formula, space group, system, functional, result, lab value
ordered Mg0.5Zn0.5Te, "P-4m2, #115", -, DFT (LDA), lowest optical phonon frequency at Γ (imaginary shown as negative) 51.59 1/cm; mean high-frequency relative permittivity 7.243; static refractive index n(0) averaged over directions 2.691, -
C14 Laves phase TiFe2, "P6_3/mmc, #194", uniaxial strain ∥ [11-20]: +3%, DFT-PBEsol, average lateral strain -0.916 %, -
In4GaNAs4, "I-4m2, #119", -, DFT-PBE, formation enthalpy -0.10 eV per atom, -
Ta3Ga2, "P4/mbm, #127", -, DFT-PBEsol, average volume per atom 16.4 Å³ per atom, -
SrCrGeO5, "C2/c, #15", -, DFT-r2SCAN, magnetic moment 0.25 μB per atom, -
CuO, "P4_2/mmc, #131", -, DFT-PBEsol, unit cell dimension a 2.898 Å; cell length c 5.101 Å; calculated density 6.166 g/cm³; mean nearest-neighbor separation 1.930 Å, "CuO (monoclinic, C2/c): density 6.45 g/cm³ (293 K)"
ordered Sn0.125Si0.875, "Pmm2, #25", -, DFT-PBE, formation enthalpy 0.07 eV per atom, -
WTiO4, "Cmmm, #65", uniaxial strain ∥ [001]: +0.75%, DFT (LDA), longest W bond length in the first coordination shell 2.002 Å; average lateral strain -0.229 %, -
Li2H, "P-3m1, #164", -, PBE+D3, average volume per atom 10.9 Å³ per atom, -
KLaTe2, "R-3m, #166", -, DFT-PBEsol, static εr 13.0, -
NbN, Fm-3m, -, DFT-PBEsol, DOS within ~0.2 eV of EF 0.490 states/eV per atom; mean magnitude of the group velocity on the Fermi surface 8.429 10⁵ m/s, -
BAs, "P6_3/mmc, #194", "(0001) biaxial strain, ε = +1%", r2SCAN+rVV10, average volume per atom 18.8 Å³ per atom, unstrained BAs (F-43m): volume 13.63 Å³/atom (diffraction)
ordered Ge0.5Si2.5N4, "I-4, #82", -, DFT-PBEsol, calculated density 3.904 g/cm³; mean nearest-neighbor separation 1.750 Å; unit cell dimension a 6.499 Å; cell length c 6.548 Å; mean distance between the germanium site and the 4 closest atoms 1.833 Å, -
CsAgF3, "I4/mcm, #140", "(100) biaxial strain, ε = -2.4%", PET-OMat-S (machine-learned potential), average volume per atom 18.6 Å³ per atom, unstrained CsAgF3 (I4/mcm): volume 17.94 Å³/atom (diffraction)
Co2TiAl4, "Cm, #8", uniaxial strain ∥ [001]: -1.5%, DFT (LDA), DOS within ~0.2 eV of EF 0.639 states/eV per atom; strain energy per atom 1.205 meV per atom; uniaxial stress (tension positive) -2.014 GPa, -
HfZrGe2O8, "P2, #3", "[010], [001] shear strain component = +1.12%", DFT-PBEsol, theoretical smallest valence-to-conduction band gap at the same k-point 3.136 eV, -
W3SnSe5Te3, "Pm, #6", -, PBE+D3(BJ), calculated density 8.615 g/cm³; mean nearest-neighbor separation 2.608 Å; unit cell dimension a 6.270 Å; unit-cell edge length b 3.450 Å; cell length c 12.90 Å; cell angle beta (conventional cell) 90.02 °, -
cubic CsPbCl3, "Pm-3m, #221", -, SCAN, GH 11.10 GPa; Young's modulus E in the Hill approximation 29.30 GPa; elastic stiffness coefficient c11 63.45 GPa; elastic stiffness coefficient c12 8.81 GPa; elastic stiffness coefficient c44 5.45 GPa, "shear modulus 5.67 GPa (cubic perovskite, 323 K, Hill average of single-crystal constants, pulse ultrasonic elastic constants), C44 5.04 GPa (by ultrasound)"
Ti3VO8, "Immm, #71", uniaxial strain ∥ [010]: -1%, DFT-PBE, magnetic moment 0.08 μB per atom, -
GaAl2H9, "P-3m1, #164", -, PET-MAD-S 1.6 (machine-learned potential), bulk elastic modulus 61 GPa, -
YScInN3, "C2/m, #12", pressure: 4 GPa, DFT-PBEsol, hole effective mass (harmonic mean over directions) 0.559 m_e, -
ordered AlAs0.5Sb0.5, "R3m, #160", "[1-100], [0001] shear strain component = +2.25%", DFT-PBE, theoretical smallest valence-to-conduction band gap at the same k-point 0.352 eV, -
CaMnSO2, "P4/mmm, #123", pressure: 2 GPa, DFT (LDA), volume strain εV -1.398 %, -
InAl2F9, "P4/mmm, #123", pressure: 1.5 GPa, DFT (LDA), average electron effective mass 0.68 m_e, -